At the HSEsol level, melilite-type Ca₂MgSi₂O₇ shows a lattice constant a of 7.775 Å and a cell parameter along the c axis of 4.952 Å. Measurements on it find a = 7.843, c = 5.01 Å (melilite, 298 K, X-ray diffraction).
At the RPBE level, NbN (Fm3̄m, no. 225) shows a lattice constant a of 4.442 Å. Experimentally, it has a = 4.388 Å (δ, NaCl type, N-deficient, NbN0.88-NbN0.98).
According to RPBE, spinel CdIn₂O₄ has a lattice constant a of 9.409 Å. When CdIn2O4 (Fd-3m) is measured, a = 9.166 Å (spinel, powder).
At the HSEsol level, MnBr₂ (P3̄m1, no. 164) shows a lattice constant a of 3.835 Å and a cell parameter along the c axis of 6.568 Å. When MnBr2 (P-3m1) is measured, a = 3.868 Å (CdI2 type).
According to RPBE, Lu5Sn3 (P63/mcm) has a lattice constant a of 8.851 Å and a cell parameter along the c axis of 6.456 Å.
According to LDA, B4C (Cm) has a lattice constant a of 8.674 Å, a cell parameter along the b axis of 5.539 Å, a cell parameter along the c axis of 4.989 Å and a lattice angle β of 118.70 °.
At the BEEF-vdW level, Bi₂ZnB₂O₇ (Pba2, no. 32) shows a lattice constant a of 10.993 Å, a cell parameter along the b axis of 11.164 Å and a cell parameter along the c axis of 4.975 Å. Measurements on it find a = 10.823, b = 11.016, c = 4.884 Å (293 K, diffraction, on the paper's own axes).
At the BEEF-vdW level, Nd₂Zr₂O₇ (Fd3̄m, no. 227) shows a lattice constant a of 10.796 Å. In the lab, it shows a = 10.67 Å (pyrochlore).
According to optB86b-vdW, Ruddlesden-Popper Ba₃Zr₂S₇ (P4₂/mnm, no. 136) has a lattice constant a of 7.088 Å and a cell parameter along the c axis of 25.247 Å. Measurements on it find a = 7.079, c = 25.437 Å (n=2 Ruddlesden-Popper, with octahedral rotation, single crystal, single-crystal X-ray diffraction).
According to revTPSS, LaRh (Cmcm, no. 63) has a lattice constant a of 3.942 Å, a cell parameter along the b axis of 11.166 Å and a cell parameter along the c axis of 4.178 Å.
According to r²SCAN, zinc-blende CdTe (F-43m) has a lattice constant a of 6.558 Å. Measurements on it find a = 6.482 Å (zincblende, 298 K).
At the r2SCAN+D4 level, TiFe (Pm-3m) shows a lattice constant a of 2.933 Å. In the lab, it shows a = 2.978 Å (CsCl type, about 50 at% Fe).
According to AM05, inverse spinel MgIn₂S₄ (Imma, no. 74) has a lattice constant a of 7.641 Å, a cell parameter along the b axis of 7.563 Å and a cell parameter along the c axis of 10.703 Å.
According to OFR2, γ′-Fe4N (Pm-3m) has a lattice constant a of 3.762 Å. Experimentally, it has a = 3.8 Å (γ' (cubic)).
According to vdW-DF2, Heusler Ni₂MnSn has a lattice constant a of 6.221 Å. In experiments on it, a = 6.053 Å (L21, 298 K).
At the BLYP level, kesterite Cu₂ZnGeS₄ (I4̄, no. 82) shows a lattice constant a of 5.479 Å and a cell parameter along the c axis of 10.866 Å. Experimentally, it has a = 5.343, c = 10.511 Å (295 K, neutron powder Rietveld refinement).